Computed values

- ordered Sn0.5Si0.5O2 (space group P-421m, tetragonal): MACE-MPA-0 (machine-learned potential) volume 10.2 Å³ per atom
- vacancy-ordered double perovskite Br6Cs2Te: SCAN volume 36.9 Å³ per atom [observed: volume = 35.85 Å³/atom (diffraction)]
- Ta2SSe3 (space group R3m): PBE+D3(BJ) volume 20.6 Å³ per atom
- In2GaAl3Sb6 (space group Cm): optB88-vdW volume 32.5 Å³ per atom